Hg2SnSiP4 (space group I-4), interstitial Li by r²SCAN (remark: sensitive to the k-mesh, may include the filling of a band) → E_b of one added Li atom -0.01 eV, voltage on addition of one Li atom -0.01 V
orthorhombic Sr-Au-Zn compound Sr4Au3Zn (space group Pmm2) by r²SCAN → magnetization M 0.00 μ_B/atom
(013) orthorhombic scandium nickel germanide Sc5Ni4Ge6 surface (space group Immm), nonmagnetic calculation by r2SCAN+rVV10 → WF 3.76 eV
Pd32P (space group Pm-3m), no spin by r²SCAN → volume per atom 15.0 Å^3/atom
Mn2Ni5Si (space group P4/mmm) by r²SCAN → highest magnetic moment on any atom 3.61 μ_B, J_s 0.05 T, abs((N_↑ − N_↓)/(N_↑ + N_↓)) at E_F 10 %, lowest energy among non-FM spin configurations, referenced to FM -166 meV per magnetic atom
double perovskite LiLa2IrO6 by r²SCAN (remark: the magnetic order is undecided) → highest magnetic moment on any atom 0.83 μ_B, J_s 0.19 T, lowest energy among non-FM spin configurations, referenced to FM -2 meV per magnetic atom
tetragonal rubidium tetraperoxoniobate (space group I-42m) by HSEsol → magnetization M 0.00 μ_B/atom
monoclinic zirconium niobium aluminum carbide ZrNb3Al2C2 (space group Cm) by r²SCAN → volume per atom 15.1 Å^3/atom
Heusler LiAg2In (space group Fm-3m) by r²SCAN → volume per atom 17.7 Å^3/atom; vs experimental value: volume 17.72 Å³/atom (diffraction)
(001) tetragonal Zr-Tc-Au compound Zr2TcAu surface (space group P4/mmm) by r²SCAN → DFT-r2SCAN CO adsorption energy -3.546 eV
monoclinic AgAuTeS3 (space group P21/c) by r2SCANh → E_form -0.05 eV atom⁻¹
monoclinic Cu2HgSiTe2Se2 (space group C2) by a learned potential, on slabs that it relaxed and DFT didn't → average surface energy of the equilibrium crystal shape from slabs relaxed with a machine-learned potential rather than DFT 0.48 J/m², Wulff area fraction of the main facet family from slabs relaxed with a machine-learning potential but not with DFT 26 %, flatness of the Wulff polyhedron based on surface slabs relaxed only with a machine-learned force field 1.303, elongation of the Wulff construction from slabs optimized with a machine learning interatomic potential but not with DFT 1.02, Wulff shape sphericity (MLIP-relaxed slabs, no DFT relaxation) 0.92